formula & lab value & method & incompressibility [GPa] & shear modulus μ [GPa] & Young's modulus of elasticity [GPa] \\
\hline
eitelite Na$_{2}$Mg(CO$_{3}$)$_{2}$ & bulk modulus 68.6 GPa (single crystal, synchrotron single-crystal XRD in a diamond-anvil cell) & DFT (r2SCAN) & 76 & 41 & 105 \\
rock-salt tin arsenide & - & r2SCAN+rVV10 & 76 & 44 & 110 \\